Simulation summary

LDA predicts that a two-dimensional crystal of ordered Hf₀.₅Ti₀.₅STe₀.₂₅Se₀.₇₅ (+1.5% uniaxial strain along a shortest lattice vector, other dimensions held) (remark: doubtful) has a conduction band minimum below the vacuum level of 5.6 eV.
rigid-ion Morse (force field) gives MgSiO₃ (space group R32) a cell volume per atom of 9 Å3/atom. As measured, MgSiO3 (Pbca) has a volume of 10.41 Å³/atom (diffraction).